compound, space group, method, remark, result, expt.
intermetallic LaPd, Cmcm, isotropic Eliashberg theory in PBEsol, -, isotropic Migdal–Eliashberg critical temperature 0.2 K, -
As1 Ca1 H1 O4, P1, r²SCAN, -, largest e33 over all crystal orientations 0.39 C m⁻²; maximum longitudinal piezoelectric coefficient d33 3.4 pC/N; largest g33 over all crystal orientations 48.7 mV m/N; largest shear component of the piezoelectric tensor dij 4.4 pC/N; hydrostatic charge constant (dh) 2.6 pC/N; maximum thickness-mode coupling k_t² for longitudinal bulk acoustic waves 1.5 %, -
intermetallic YPd4In3, Im-3m, "r2SCAN, for the best-conducting or the mean polarisation", above a zero of ε1 at 2.51 eV that is too damped to count, lowest plasmon energy (best-conducting or mean polarization) 12.06 eV, -
H1 S1 Tl1, P21/m, r2SCAN+rVV10, -, calculated electronic band gap 1.25 eV, -
orthorhombic Sr2Si, -, r2SCAN+rVV10, -, formation energy from the elements -0.48 eV atom⁻¹, "formation enthalpy -119.1 kJ/mol (powder, 298 K, Knudsen effusion mass spectrometry and weight loss)"
intermetallic ScNb2Ru3, P-3m1, isotropic Eliashberg theory in PBEsol, -, isotropic Migdal–Eliashberg critical temperature 2.0 K, -
K3 P1 S4, Pnma, r2SCAN+rVV10, -, bulk modulus B 22 GPa, -
PbFCl-type CaClF, -, r2SCAN+rVV10, -, wavenumber of the softest optical phonon 153 cm-1; width of the range with a negative dielectric constant within the 30–330 cm⁻¹ window 12 cm-1, -
intermetallic KScPb, F-43m, r²SCAN, -, formation energy from the elements 0.05 eV atom⁻¹, -
RbNbWO6, Cc, DD-r2SCANH with spin-orbit coupling, -, calculated electronic band gap 5.33 eV, -
Ge1 Lu1 Na1 S4, P21, r²SCAN, -, formation energy from the elements -1.32 eV atom⁻¹, -
intermetallic LaSn, Cmcm, r2SCAN+rVV10, -, formation energy from the elements -0.94 eV atom⁻¹, -
lithium copper mercury sulfide LiCuHgS2, P3m1, r²SCAN, -, formation energy from the elements -0.57 eV atom⁻¹, -
scandium ruthenium phosphide ScRuP, P-62m, r2SCAN+rVV10, -, highest Drude plasma frequency along any direction 6.85 eV; difference between the maximum and minimum plasma frequencies 5.31 eV, -
half-Heusler MgAuSn, F-43m, r²SCAN, -, atomic volume 22.2 Å³ per atom, volume 21.95 Å³/atom (diffraction)
Al1 C1 N1 S2, Pmn21, r2SCAN+rVV10, -, static dielectric constant κ 6.1, -
B1 K3 O13 Sb4, P-1, r2SCAN with independent particles and HSE06's gap, -, independent-particle electronic dielectric constant 3.01; Abbe number 42.1; absorption coefficient at 589 nm 0.00 per μm, -
I1 S1 W1, F-43m, HSE06, -, "calculated smallest direct band-gap energy Eg,dir 2.02 eV", -
CsCl-type LiPb, -, r²SCAN, -, density 8.01 g/cm^3; E_hull (compound itself excluded from the hull) -27 meV atom⁻¹; cohesive energy (E_coh) 2.52 eV atom⁻¹; electronic density of states at the Fermi level N(EF) 0.32 per eV per atom, -
B1 YTe, -, r2SCAN+rVV10, -, calculated electronic band gap 0.00 eV, "band gap 0 eV (a metal, no gap)"
sodium tin iodide NaSnI3, Cm, r2SCAN+rVV10, -, density 4.53 g/cm^3; cohesive energy (E_coh) 2.67 eV atom⁻¹, -
Ba15SrTi16O48, R3m, r2SCAN+rVV10, -, density 5.98 g/cm^3; E_hull (compound itself excluded from the hull) 1 meV atom⁻¹; cohesive energy (E_coh) 6.62 eV atom⁻¹, -
N3 P1 Ti1, Cmcm, r²SCAN, -, net spin moment 0.00 μB per atom, -
lanthanum palladium germanide LaPdGe2, Cmcm, "PBEsol, fully quasi-harmonic", -, PBEsol orientation-averaged coefficient of linear thermal expansion α at 300 K in the full quasiharmonic approximation 12.0 ×10⁻⁶ K⁻¹, -